When C14H10Br4FeS9 (P-1) at ambient pressure is measured, the volume is 16.32 Å³/atom (296 K, diffraction). With rVV10, we obtain for C₁₄H₁₀Br₄FeS₉ in P1̄ (at p = 4 GPa) a volume of 13.4 Å³/atom. Calculations on B2 MoW in Pm-3m with LDA yield a volume of 15.2 Å³/atom. When Pb3O4 (P42/mbc) is measured, the volume is 18.20 Å³/atom (293 K, diffraction). Calculations on Pb3O4 in P42/mbc with r²SCAN yield a volume of 18.8 Å³/atom. With r²SCAN, we obtain for Ag₃Pt in Pm3̄m a volume of 16.7 Å³/atom. Calculations on Ni₂Co₃RuTa₂ in Cmmm with HSE yield a volume of 12.9 Å³/atom. Calculations on Fe₇Sc₂ in C2/m with PET-OMat-S (machine-learned potential) yield a volume of 13.4 Å³/atom. With MACE-MPA-0 (machine-learned potential), we obtain for PtRh₄Si₂ in R3̄m a volume of 14.5 Å³/atom. Calculations on Na₆PO₅Br in F4̄3m with r²SCAN yield a volume of 15.8 Å³/atom. As measured, Ge (Fd-3m) has a volume of 22.64 Å³/atom (298 K, diffraction). Calculations on germanium in C2/m with PET-OMat-S (machine-learned potential) yield a volume of 25.0 Å³/atom. In experiments on InSb (F-43m) at ambient pressure, the volume is 33.98 Å³/atom (diffraction). With GGA-PBEsol, we obtain for wurtzite indium monoantimonide (at p = 1 GPa) a volume of 33.9 Å³/atom. Calculations on ZnInAsSe in R3m (+3% biaxial strain in the (0001) plane) with WC yield a volume of 26.4 Å³/atom. Calculations on C₁₂H₄F₄Br₂O₂ in P1̄ with PET-MAD-S 1.6+D3(BJ) (machine-learned potential) yield a volume of 12.9 Å³/atom. Calculations on ordered Si₀.₃₇₅Ge₀.₆₂₅ in R3m ((0001) in-plane biaxial strain of -1.5%) with GGA-PBEsol yield a volume of 21.1 Å³/atom. Calculations on HgHfS₂ in R3̄m with vdW-DF-cx yield a volume of 22.6 Å³/atom. Calculations on Sn₂ZnCdCs₄ in C2/m with GGA-PBEsol yield a volume of 43.0 Å³/atom. With PET-OMat-S (machine-learned potential), we obtain for Co₂HfMg in Fm3̄m a volume of 14.4 Å³/atom.